Crystal	Space group	Case	Functional	Remark	Result	expt.
monoclinic Pt$_2$Ni$_2$GeSi$_3$	Pm	(001)-plane biaxial strain: -0.8%	PET-OMat-S (machine-learned potential)	-	volume 14.0 Å³/atom	-
6H-SiC	P63mc	+1.2% biaxial strain in the (11-20) plane	HSE06@PBE	-	calculated smallest direct gap 4.112 eV	unstrained SiC (3C, F-43m): smallest direct gap 6.0 eV (298 K)
Ba1 Hf2 O6 Sr1	P4/mmm	+2.25% [001]/[110] shear strain	SevenNet-l3i5 (machine-learned potential)	-	energy relative to the unstrained cell 1.888 meV/atom; shear stress 1.853 GPa	-
orthorhombic TaSi	Cmmm	-	PET-OMAD-S (machine-learned potential)	-	shear modulus (Hill average) 69.12 GPa; Young's modulus (Hill average) 184.8 GPa; Poisson's ratio (Hill average) 0.337; longitudinal speed of sound in a polycrystal 4.989 km/s; transverse speed of sound in a polycrystal 2.476 km/s; elastic Debye temperature 332.6 K	-
tetragonal ZrTa$_2$N$_3$	I4/mmm	-	GGA-PBE	-	density of states within about 0.2 eV of the Fermi level 0.396 states/eV per atom	-
orthorhombic LuYSc$_2$O$_6$	Imm2	-	MACE-MPA-0 (machine-learned potential)	-	lowest optical phonon at the zone centre (negative if imaginary) -100.8 cm⁻¹	-
stannite CuZn$_2$GaS$_4$	-	uniaxially strained by -1.5% along [001]	r2SCANh	-	calculated band gap 2.55 eV	-
GaAlSb2	R3m	-2.25% uniaxial strain along [0001]	GGA-PBEsol	-	lowest optical phonon at the zone centre (negative if imaginary) 40.47 cm⁻¹	-
Ge2BiIn3Se8	C222	-	PET-OMAD-S (machine-learned potential)	without LO-TO splitting	highest zone-center phonon 206 cm-1	-
AgAlSi2N4	I-4	-	HSE06@PBE	-	calculated smallest direct gap 3.905 eV	-
Bi$_2$As$_2$SeTe$_2$S$_3$	-	freestanding sheet, constrained to the Bi$_2$Sb$_2$SeTe$_2$S$_3$ lattice	PBE0@PBE	doubtful	electron affinity 4.80 eV	-
AlCl3	C2/m	-1.2% biaxial strain in the (001) plane	PBE+D3(BJ)	-	lattice constant a 5.870 Å; lattice constant b 10.16 Å; lattice constant c 6.205 Å; density 2.515 g/cm³; mean distance to the nearest neighbour 2.322 Å; shortest distance from Cl to its first shell of neighbours 2.322 Å	AlCl3 (C2/m): a = 5.914, b = 10.234, c = 6.148 Å (diffraction structure refinement, on the paper's own axes); unstrained AlCl3 (C2/m): density 2.48 g/cm³ (298 K)
TiS$_2$	-	freestanding sheet, constrained to the SnS$_2$ lattice	r²SCAN	-	electron affinity 5.82 eV	-
trigonal ordered ZnSe$_{0.5}$Te$_{0.5}$	P3m1	[11-20]–[1-100] shear strain: +1.5%	HSE06@PBE	-	calculated band gap 1.17 eV	unstrained ZnSe0.5Te0.5 (alloy, F-43m): band gap 2.3 eV
trigonal BAlP$_2$	P3m1	-	GGA-PBEsol	-	lowest optical phonon at the zone centre (negative if imaginary) 119.2 cm⁻¹	-
anatase TiO$_2$	-	-	PET-OMat-S (machine-learned potential)	-	volume 11.7 Å³/atom	volume 11.36 Å³/atom (diffraction)